Simulation summary

Ti$_{2}$GaN in P6$_{3}$/mmc, no. 194 was studied in LAK, where its formation enthalpy equals -1.22 eV atom⁻¹.

L21 Ni$_{2}$VGa was studied in HSEsol, where its formation enthalpy equals -0.35 eV atom⁻¹.

Ta4AlC3 in P63/mmc was studied in revPBE, where its formation enthalpy equals -0.49 eV atom⁻¹.

Measurements on LaFeO3 (Pnma) find a formation enthalpy of -1374 kJ/mol (298 K). lanthanum orthoferrite (LaFeO$_{3}$) was studied in r²SCAN, where its formation enthalpy equals -2.79 eV atom⁻¹.

hexagonal Sc$_{3}$In in P6$_{3}$/mmc, no. 194 was studied in HSE06+D3, where its formation enthalpy equals -0.40 eV atom⁻¹.

Within OFR2, Pd$_{2}$HfGa in Fm$\bar{3}$m, no. 225 is found to have a formation enthalpy of -0.72 eV atom⁻¹.

Measurements on CuSbS2 (Pnma) find a formation enthalpy of -126.9 kJ/mol (powder, 298 K, EMF with a Cu+ solid electrolyte). chalcostibite CuSbS$_{2}$ was studied in LAK, where its formation enthalpy equals -0.34 eV atom⁻¹.

Experimentally, SrH2 (Pnma) has a formation enthalpy of -177 kJ/mol (α, PbCl2 type, 298 K). Within optB86b-vdW, cotunnite-type SrH$_{2}$ in Pnma, no. 62 is found to have a formation enthalpy of -0.65 eV atom⁻¹.

In experiments on VO (Fm-3m), the formation enthalpy is -431.8 kJ/mol, or -2.238 eV/atom (face-centred cubic, 298 K). rock-salt VO in Fm-3m was studied in SCAN, where its formation enthalpy equals -2.33 eV atom⁻¹.

Tl2Ba2CaCu2O8 in I4/mmm was studied in r2SCAN+D3, where its formation enthalpy equals -1.75 eV atom⁻¹.

CsBiGeS$_{4}$ in P2$_{1}$/c, no. 14 was studied in r²SCAN, where its formation enthalpy equals -0.77 eV atom⁻¹.

cubic perovskite CsCaCl$_{3}$ was studied in BEEF-vdW, where its formation enthalpy equals -2.50 eV atom⁻¹.

thio-LISICON Li$_{4}$GeS$_{4}$ was studied in r²SCAN, where its formation enthalpy equals -1.21 eV atom⁻¹.

Th3P4-type Nd$_{3}$Te$_{4}$ was studied in vdW-DF2, where its formation enthalpy equals -1.38 eV atom⁻¹.

C15 LaRh$_{2}$ in Fd$\bar{3}$m, no. 227 was studied in optB88-vdW, where its formation enthalpy equals -0.73 eV atom⁻¹.

In experiments on Li2WO4 (R-3), the formation enthalpy is -1604 kJ/mol (trigonal). phenacite-type Li$_{2}$WO$_{4}$ was studied in r2SCAN0, where its formation enthalpy equals -2.38 eV atom⁻¹.